Calculated properties

Task: estimate the GGA-PBE result for an atomically thin sheet of ordered Hf0.75Ti0.25Se2.
Answer: lattice constant a 7.445 Å and height between the outermost atoms 3.189 Å

Task: estimate the rVV10 result for GeSe in Pnma (under +2% of biaxial strain in the (100) plane).
Answer: lattice constant a 11.19 Å, lattice constant b 4.030 Å and lattice constant c 4.575 Å
Experimentally, GeSe (orthorhombic layered alpha phase, Pnma) has a = 10.84 Å (powder, Pnma setting, X-ray diffraction reference card, on the paper's own axes).

Q: What does r²SCAN give for LaBiFe2O6 in R3?
A: The lattice constant a is 5.576 Å and the lattice constant c is 13.61 Å.

Q: What does r²SCAN give for HfZrC2 in P4/mmm?
A: The lattice constant a is 3.304 Å and the lattice constant c is 4.673 Å.